DFT (LDA) predicts that BiPb2ScO6 (P4/mmm) has a volume of 13.8 Å³/atom.
DFT-PBEsol predicts that VCaSi (P4/nmm) has a density of 3.330 g/cm³, a mean distance to the nearest neighbour of 2.657 Å, a lattice constant a of 3.889 Å, a lattice constant c of 7.855 Å and a mean distance from the V site to its 4 nearest neighbours of 2.512 Å.
DFT (LDA) predicts that AlGa2Sb3 (Imm2) (+1% uniaxial strain along [100]) has a computed band gap of 0.00 eV.
DFT (LDA) predicts that InNaTe2 (I4/mcm) has a volume of 29.5 Å³/atom. Experiment gives it a volume of 31.53 Å³/atom (diffraction).
DFT-r2SCAN gives TaK3O8 (I-42m) (-0.75% biaxial strain in the (001) plane) (remark: without LO-TO splitting) a top optical phonon of 903 cm-1. As measured, unstrained TaK3O8 (I-42m) has a highest zone-centre phonon of 833 cm⁻¹ (powder, room-temperature Raman).
DFT-PBEsol gives WSiAs (P4/nmm) (on the lattice of NbSiAs) a density of states within about 0.2 eV of the Fermi level of 0.512 states/eV per atom.
DFT-r2SCAN gives W4TaC5 (P-6m2) a density of states within about 0.2 eV of the Fermi level of 0.246 states/eV per atom.
DFT-r2SCAN predicts that Mg5ZnO6 (Cmmm) (at 7.5 GPa) has a hole mass (harmonic mean over directions) of 0.821 m_e.
LDA+SOC predicts that In3SbP2 (I-4m2) (-1% biaxial strain in the (110) plane) has a volume of 27.2 Å³/atom.
DFT-PBEsol predicts that Pb2SSe (P4/nmm) (-1.5% biaxial strain in the (001) plane) has an energy relative to the unstrained cell of 6.012 meV/atom and a mean in-plane stress, positive in tension of -2.413 GPa.
DFT-PBEsol predicts that Heusler Ru2TaAl has a volume of 14.3 Å³/atom.
DFT-PBEsol gives a nanosheet of tantalum disulfide (TaS2) a work function of 5.98 eV.